{"formula": "Li5BiO", "sg": "Pna21", "xc": "r2SCAN", "net magnetization [μB per atom]": 0.00}
{"formula": "Tl2Hg3Te4", "sg": "P21", "xc": "r²SCAN+rVV10", "ΔE_f [eV per atom]": -0.20}
{"formula": "BaWC2", "sg": "P1", "xc": "r²SCAN+rVV10", "cell volume per atom [Å³ per atom]": 18.8}
{"formula": "Fe2NiGa", "sg": "P4/nmm", "experiment": "Fe2NiGa (inverse Heusler, Hg2CuTi type, F-43m): saturation moment per atom 1.222 μB (SQUID magnetometry)", "xc": "r2SCAN", "net magnetization [μB per atom]": 1.32}
{"formula": "Co3Se4", "sg": "P-31m", "case": "(0001) surface", "xc": "r2SCAN", "surface energy [J m⁻²]": 0.46}
{"formula": "CaScCF", "sg": "R3m", "xc": "r2SCAN", "cell volume per atom [Å³ per atom]": 16.6}
{"formula": "ZnRh2SiS6", "sg": "C2/m", "xc": "r²SCAN+rVV10", "ΔE_f [eV per atom]": -0.67}
{"formula": "MgPdCu", "sg": "P4mm", "xc": "r2SCAN", "volumetric mass density [g/cm^3]": 7.53, "energy relative to the most stable decomposition products [meV atom⁻¹]": 21, "cohesive energy [eV per atom]": 3.69, "density of states at the Fermi energy [per eV per atom]": 0.25}
{"formula": "Mn2GaC", "sg": "R-3m", "case": "double counting: fixed, bands: r2scan, kelvin: 600", "xc": "r²SCAN+DMFT at 600 K with a fixed double counting", "proportion of states on the magnetic ions at the poorer edge of the DMFT band gap, defined as 0 if the gap is absent or set by a broad band [%]": 0.00}
{"formula": "Ta5N3", "sg": "Cm", "xc": "r2SCAN", "volumetric mass density [g/cm^3]": 15.12, "energy relative to the most stable decomposition products [meV atom⁻¹]": 52, "cohesive energy [eV per atom]": 7.83, "density of states at the Fermi energy [per eV per atom]": 0.27}
{"formula": "BaYNiO4", "sg": "Pnma", "xc": "HSE06", "calculated electronic band gap [eV]": 2.03}
{"formula": "ZrGaSi2", "sg": "Pmma", "xc": "r2SCAN", "volumetric mass density [g/cm^3]": 5.09, "energy relative to the most stable decomposition products [meV atom⁻¹]": 44, "cohesive energy [eV per atom]": 4.92, "density of states at the Fermi energy [per eV per atom]": 0.25}